Simulation summary

Task: estimate the PBEsol result for karelianite (V2O3) (+0.5% biaxial strain in the (11-20) plane).
Answer: net moment 0.44 μB/atom

Task: estimate the r²SCAN result for K3In2Br5 (space group I4/mmm).
Answer: volume 36.2 Å³/atom

Q: What does HSE06 give for SrHOF (space group P6_3mc, No. 186) (+1.5% shear strain between [1-100] and [11-20])?
A: The calculated band gap is 6.46 eV.

Q: What does LDA give for CrCo7 (space group P-6m2, No. 187) (remark: doubtful)?
A: The density of states within about 0.2 eV of the Fermi level is 1.089 states/eV per atom, the spin polarisation near the Fermi level is -8.75 %, the shear modulus (Hill average) is 146.5 GPa, the Young's modulus (Hill average) is 372.1 GPa, the elastic constant C11 is 471.9 GPa and the elastic constant C12 is 181.5 GPa.

Task: estimate the optPBE-vdW result for VPtAl (space group P6_3/mmc, No. 194) (spins ferromagnetic).
Answer: volume 14.7 Å³/atom

Task: estimate the HSE06 result for Ba2ReNiO6 (space group Fm-3m, No. 225) (remark: doubtful).
Answer: volume 13.0 Å³/atom

Task: estimate the r²SCAN result for YFe2Ge2 (space group I4/mmm, No. 139).
Answer: density 6.881 g/cm³, mean distance to the nearest neighbour 2.569 Å, lattice constant a 3.919 Å, lattice constant c 10.87 Å and mean distance from the Fe site to its 4 nearest neighbours 2.451 Å
Measurements on YFe2Ge2 (I4/mmm) find a = 3.968, c = 10.463 Å (ThCr2Si2-type tetragonal, X-ray powder diffraction refinement).

Q: What does r²SCAN give for CoNi4Si10 (space group C2/m, No. 12) (-3% uniaxial strain along [001])?
A: The longest distance from Ni to its first shell of neighbours is 2.339 Å and the mean transverse strain is 0.698 %.

Q: What does r²SCAN give for La3Pd2O7 (space group I4/mmm)?
A: The density of states within about 0.4 eV of the Fermi level is 0.171 states/eV per atom.

Q: What does MACE-MPA-0 (machine-learned potential) give for MnB4 (space group Pnnm, No. 58) (-0.75% uniaxial strain along [001])?
A: The energy relative to the unstrained cell is 0.378 meV/atom and the uniaxial stress, positive in tension is -2.228 GPa.

Q: What does r²SCAN give for Sr2AgCd (space group P2_1/m, No. 11)?
A: The energy of formation is -0.30 eV/atom.

Q: What does r²SCAN give for V4PbSiN2 (space group P2/m)?
A: The density of states within about 0.2 eV of the Fermi level is 0.911 states/eV per atom, the shear modulus (Hill average) is 35.62 GPa, the Young's modulus (Hill average) is 98.68 GPa, the Poisson's ratio (Hill average) is 0.385, the longitudinal speed of sound in a polycrystal is 5.003 km/s and the transverse speed of sound in a polycrystal is 2.163 km/s.

Task: estimate the r2SCAN+D3(BJ) result for Zr3S2Se2Te2 (space group P3m1).
Answer: calculated band gap 0.00 eV

Task: estimate the OFR2 result for CoNiAs (space group Pnma).
Answer: volume 11.9 Å³/atom

Task: estimate the PBEsol result for beta-Zn2V2O7 (remark: doubtful: it relaxed to a cell whose proportions differ from the given one's by over 8%).
Answer: volume 12.0 Å³/atom
When it is measured, the volume is 12.71 Å³/atom (diffraction).

Task: estimate the revTPSS result for NbWMn2 (space group Fm-3m, No. 225).
Answer: energy of formation -0.04 eV/atom

Q: What does WC give for Ti3Co5Al2 (space group P4/mmm) (+2.4% biaxial strain in the (001) plane, other dimensions held) (remark: doubtful)?
A: The net moment is 0.24 μB/atom.

Q: What does PBEsol give for AgSnBi (space group Fddd, No. 70) (on the lattice of AuSnBi)?
A: The density of states within about 0.4 eV of the Fermi level is 0.414 states/eV per atom.

Q: What does r²SCAN give for Fe2Pd9Bi (space group I4/mmm) (at 2.5 GPa) (remark: not the ground state)?
A: The density of states within about 0.4 eV of the Fermi level is 0.629 states/eV per atom, the spin polarisation near the Fermi level is -40.99 % and the largest spin moment on one atom is 3.625 μB.

Q: What does HSE06 give for LiLuNiPb (space group F-43m, No. 216) (+1.5% biaxial strain in the (001) plane, other dimensions held) (remark: doubtful)?
A: The mean electron mass is 0.48 m_e.

Q: What does PBEsol give for Ni3Al5 (space group C2/m) (+3% biaxial strain in the (001) plane, other dimensions held)?
A: The density of states within about 0.2 eV of the Fermi level is 0.336 states/eV per atom, the energy relative to the unstrained cell is 16.13 meV/atom and the mean in-plane stress, positive in tension is 6.221 GPa.

Task: estimate the HSE06 result for Zr2PdAuGa2 (space group P3m1, No. 156) (P3m1 order with 25% unlike pairs) (remark: doubtful: it includes the strain energy of another functional's geometry).
Answer: energy relative to the P-3m1 order with 25% unlike pairs -4.310 meV/atom

Q: What does r²SCAN give for HfTa2N (space group P4/nmm, No. 129)?
A: The lowest optical phonon at the zone centre (negative if imaginary) is 74.73 cm⁻¹.

Q: What does BEEF-vdW give for Ga4P3N (space group Pm-3m)?
A: The volume is 15.7 Å³/atom.